Calculated properties

| crystal | space group | system | method | result | lab value |
|---|---|---|---|---|---|
| WMoS2Se2 | P3m1 | on the lattice of WCrS2Se2 | DFT-PBE | calculated band-gap energy 0.71 eV | WMoS2Se2 (alloy, P63/mmc): optical gap 1.74 eV (nanostructure, UV-Vis absorbance) |
| klockmannite CuSe | P63/mmc | - | DFT (LDA) | lattice parameter along the a axis 3.917 Å; unit cell dimension c 17.01 Å; density ρ 6.282 g/cm³; ⟨d_NN⟩ 2.322 Å; distance from selenium to the closest atom in its first coordination shell 2.261 Å; longest Se–neighbour distance in the first coordination sphere 2.411 Å | a = 3.939, c = 17.25 Å (klockmannite (covellite type)), density 6.128 g/cm³ (klockmannite, 298 K, X-ray cell volume) |